Computed values

- BrEu2H3 [P-3m1, no. 164]: HSE06 hybrid DFT computed band-gap energy 1.0 eV
- zirconium(IV) nitride [Pnma, no. 62]: r2SCAN meta-GGA formation energy from the elements -1.8 eV per atom
- La2AlTe [R-3m]: r2SCAN meta-GGA formation energy from the elements -1.0 eV per atom
- In3S4 [Cmmm, no. 65], -3% axial strain in the [010] direction: PET-MAD-S 1.6 (machine-learned potential) cell volume per atom 22 Å³ per atom [observed: unstrained In3S4 (Fd-3m): volume 22.02 Å³/atom (diffraction)]
- FePt2Ga [I4/mmm], +1% uniaxial strain along [001]: r2SCAN meta-GGA magnetization M 0.9 μB per atom
- C18H14N2O2Se2 [P2_1/c, no. 14]: rVV10 bulk elastic modulus 17 GPa
- Gd2Mn4Sn4Y [Immm, no. 71]: r2SCAN meta-GGA (remark: not the ground state; doubtful: it includes the strain energy of another functional's geometry) formation energy from the elements -0.4 eV per atom
- BaCrS2 [P4/nmm, no. 129], biaxially strained by -3% in the (001) plane: TM magnetization M 1.0 μB per atom
- Ru3Ti [Imm2, no. 44]: mBEEF computed band-gap energy 0.0 eV
- NiAs-type magnesium telluride [P6_3/mmc, no. 194], +0.5% axial strain in the [1-100] direction: HSE06 hybrid DFT c-axis lattice parameter 6.825 Å, theoretical density 4.834 g cm⁻³, average nearest-neighbour interatomic distance 2.963 Å, minimum first-shell distance around Mg 2.963 Å, longest Mg–neighbour distance in the first coordination sphere 2.972 Å, strain averaged over the two transverse directions -0.141 % [observed: unstrained MgTe (β, wurtzite, P63mc): density 3.81 g/cm³]
- N2TeZr2 [Immm, no. 71], biaxially strained by +1% in the (001) plane: DFT (PBEsol) (remark: doubtful: the gap is so narrow that the bands may be inverted) directionally averaged hole effective mass (harmonic mean) 0.686 m₀
- ordered GaAs0.2Sb0.8 [I-4, no. 82], +1.5% biaxial strain in (110), no Poisson relaxation: r2SCAN meta-GGA strain energy 4.795 meV/atom, average in-plane stress (σ_xx + σ_yy)/2 (tensile > 0) 1.916 GPa